Compound & Symmetry & Case & Functional & Average volume per atom [Å³/atom] & expt. \\
\hline
Li$_3$NbO$_4$ (trilithium niobate) & I-42m, #121 & - & r2SCAN meta-GGA & 11.3 & Li3NbO4 (C2/m): volume = 9.39 Å³/atom (20 K, diffraction) \\
Zn$_2$SeIBr & C222, #21 & - & HSE06+D3 & 27.9 & - \\
CsSnCl$_3$ (caesium tin chloride) & Cmcm, #63 & - & r²SCAN+rVV10 & 31.8 & CsSnCl3 (Pm-3m): volume = 33.35 Å³/atom (diffraction) \\
post-perovskite calcium titanium trioxide & Cmcm, #63 & spin-restricted & r2SCAN meta-GGA & 10.9 & CaTiO3 (Pnma): volume = 11.18 Å³/atom (diffraction) \\
Cs$_2$Nb$_3$Sn$_5$I & P-6m2, #187 & - & r2SCAN meta-GGA & 37.5 & - \\
HfZrRh & Fmmm, #69 & - & r2SCAN meta-GGA & 19.6 & - \\
NaLi$_2$VO$_4$ & Pmn2$_1$, #31 & - & r²SCAN+rVV10 & 11.4 & - \\
LiZn$_2$BS$_4$ & Pmn2$_1$, #31 & - & r2SCAN meta-GGA & 17.3 & - \\
Ti2CN & R-3m & - & r²SCAN+rVV10 & 9.7 & - \\
alpha-cesium orthomolybdate & - & - & r2SCAN meta-GGA & 23.2 & volume = 23.15 Å³/atom (diffraction) \\
YAuGe & P-6m2 & - & BEEF-vdW & 21.5 & YAuGe (P63mc): volume = 20.52 Å³/atom (diffraction) \\
Tl3SbS4 & P-1 & - & r²SCAN+rVV10 & 27.5 & Tl3SbS4 (P1): volume = 27.74 Å³/atom (diffraction) \\
ZrTcSb & Pnma, #62 & - & r2SCAN meta-GGA & 19.6 & - \\
ordered GaI$_{0.5}$Cl$_{3.5}$ & C2, #5 & - & r²SCAN+rVV10 & 30.9 & - \\
BPS$_4$ (boron thiophosphate) & I222, #23 & - & r²SCAN+rVV10 & 21.6 & volume = 22.15 Å³/atom (diffraction) \\
AgBiSbAs5P8 & P21/m & - & r2SCAN meta-GGA & 26.1 & - \\